Calculated properties

Compound  Symmetry  Case  Method  Remark  Result  experiment
NbCrSi  P-62m  -  r2SCAN meta-GGA  -  energy of formation -0.46 eV per atom  -
Ag$_2$HgGeSe$_4$  I$\bar{4}$2m  -  HSE06 hybrid DFT  -  computed least direct gap 0.51 eV; computed band gap with spin-orbit coupling 0.42 eV  -
ThCr2Si2-type BaCo2As2  I4/mmm  -  r2SCAN meta-GGA  -  computed band gap 0.00 eV  band gap 0 eV (a metal, no gap)
K$_2$Cd$_2$Si$_2$O$_7$  C222$_1$  -  PBE0  -  volume 15.5 Å³ per atom  -
intermetallic Fe$_3$Pt  P6$_3$/mmc  (10$\bar{1}$1) face  r2SCAN meta-GGA  -  work function 4.27 eV  -
α-pentatantalum trisilicide  -  -  r2SCAN meta-GGA  -  bulk modulus 225 GPa  -
Hf2TiN  Cmmm  -  r2SCAN meta-GGA  -  energy of formation -0.90 eV per atom  -
intermetallic SrIrIn$_5$  P4/mmm  -  r2SCAN, with independent particles  -  film's extinction coefficient k at 193 nm 1.88; film's refractive index n at 193 nm 1.11  -
copper molybdenum oxide Cu$_3$Mo$_2$O$_9$  P$\bar{1}$  -  r2SCAN+U  -  energy of formation -1.45 eV per atom  -
MnP-type PtGe  Pnma  (011) surface  r2SCAN meta-GGA  -  work function 4.80 eV  -
intermetallic MnFeGa$_2$  P4/mmm  (111) face  r2SCAN meta-GGA  -  work function 4.61 eV  -
vanadium(III) oxyfluoride  Pmn2$_1$  -  Boltzmann equation in r2SCAN+U  without scattering by spins  ratio of the best direction's lattice thermal conductivity to the worst's at 300 K by the Boltzmann equation in r2SCAN+U 1.59; lattice thermal conductivity in its worst direction at 300 K by the Boltzmann equation in r2SCAN+U 7.95 W/(m K); mean lattice thermal conductivity at 300 K by the Boltzmann equation in r2SCAN+U 9.76 W/(m K); mean lattice thermal conductivity in r2SCAN+U at 300 K in grains of 50 nm 6.2 W/(m K)  -
lithium zirconium nitride  P$\bar{3}$m1  -  HSE06 hybrid DFT  -  volume 10.0 Å³ per atom  -
intermetallic ScCoRu  Imma  -  revTPSS  -  energy of formation -0.32 eV per atom  -
monocalcium aluminate  P2$_1$/m  -  r2SCAN+rVV10  -  lowest optical vibration 162 cm⁻¹; highest vibration at Γ, with the longitudinal shift 848 cm⁻¹; total width of the hyperbolic ranges 313 cm⁻¹; lowest polar vibration 162 cm⁻¹  -
Bi6MoO12  P21  (102) surface  r2SCAN meta-GGA  -  surface energy 0.42 J/m²  -
potassium zinc selenide K$_2$Zn$_3$Se$_4$  Ibam  -  HSE06 with spin-orbit coupling where it matters, at 300 K  -  density-of-states mass of the electrons in HSE06 0.22 mₑ  -
orthorhombic zinc tin nitride  Pna2$_1$  -  r2SCAN meta-GGA  -  volume 13.5 Å³ per atom  -
bismuth gallium sulfide BiGa$_2$S$_4$  P4/nnc  -  r2SCANh  -  computed least direct gap 3.53 eV; computed band gap with spin-orbit coupling 2.51 eV; density 4.55 g/cm³; energy above competing phases -33 meV/atom  -
Lu3Os3Ga8Sb  Pm-3m  temperature: 300, mass of: Lu, mass: 45.0  Boltzmann equation in the hybrid HSE06, with Lu's mass set to 45  without scattering by electrons; metallic, and in good metals electrons carry most of the heat; the lattice part leaves out scattering by electrons, so may be too high  lattice thermal conductivity along b at 300 K by the Boltzmann equation in HSE06, with one element's mass changed 3.43 W/(m K); lattice thermal conductivity along c at 300 K by the Boltzmann equation in HSE06, with one element's mass changed 3.43 W/(m K)  -
CuGa2AsTe2  I-4m2  -  r2SCAN's bands fitted to HSE06's (with spin-orbit coupling)  -  band gap of the bands used, in HSE06 with spin-orbit coupling 0.77 eV  -
intermetallic CrNi$_6$Ga  P4/mmm  -  Meep, on r2SCAN  -  wire-grid extinction ratio at 193 nm 16.8 dB; wire-grid transmittance at 193 nm 28 %  -
Sr3Fe2O5  Immm  -  r2SCAN meta-GGA  -  free path beyond which half of the heat is carried at 300 K by the Boltzmann equation in r2SCAN 18.9 nm; share of the heat-carrying phonons' scattering that is by four-phonon collisions at 300 K by the Boltzmann equation in r2SCAN 7.5 %  -
Sc$_4$SbS$_2$  C2/m  -  r2SCAN+rVV10  -  shear modulus 40 GPa; Young's modulus 101 GPa  -
CaTe  F-43m  -  r2SCAN+rVV10  -  lowest optical vibration at Γ 182 cm⁻¹; highest vibration at Γ, with the longitudinal shift 224 cm⁻¹; mean frequency of the polar vibrations 182 cm⁻¹  -
intermetallic ScNi$_2$In$_2$  P$\bar{3}$m1  -  r2SCAN meta-GGA  -  highest vibration at Γ, without the longitudinal shift 237 cm⁻¹; lowest optical vibration 118 cm⁻¹; frequency of Sc in step with its own copies 201.8 cm⁻¹  -
AgIn3As2Te2  P-4m2  -  Boltzmann equation in r2SCAN  without scattering by electrons  ratio of the best direction's lattice thermal conductivity to the worst's at 300 K by the Boltzmann equation in r2SCAN 1.85; lattice thermal conductivity in its worst direction at 300 K by the Boltzmann equation in r2SCAN 1.69 W/(m K); mean lattice thermal conductivity at 300 K by the Boltzmann equation in r2SCAN 2.65 W/(m K)  -
lithium tin oxide Li$_4$Sn$_3$O$_8$  R$\bar{3}$m  -  HSE06 hybrid DFT  -  energy of formation -1.82 eV per atom  -
In2TeS2  I41md  (101) surface  r2SCAN+rVV10  may be polar  surface energy 0.58 J/m²  -
2H-copper scandium oxide  P6$_3$/mmc  (10$\bar{1}$0) face  r2SCAN meta-GGA  -  ionization potential 4.91 eV  -
barium lutetium oxide Ba$_2$LuO$_4$  I4/mmm  -  r2SCAN meta-GGA  -  net moment 0.14 μB per atom  -
tetradymite-type Bi2Te2Se  R-3m  temperature: 300  HSE06+D3  -  lattice thermal conductivity along c at 300 K by the Boltzmann equation in HSE06 1.43 W/(m K)  thermal conductivity 1.56 W/(m K) (conductivity 0.85e4 S/m)